DFT results

| Compound | Case | Theory | Volume [Å³ per atom] | expt. |
|---|---|---|---|---|
| diamond (carbon) | +1% (001) biaxial strain | PET-MAD-S 1.6 (machine-learned potential) | 5.7 | unstrained C (Fd-3m): volume 5.67 Å³/atom (diffraction) |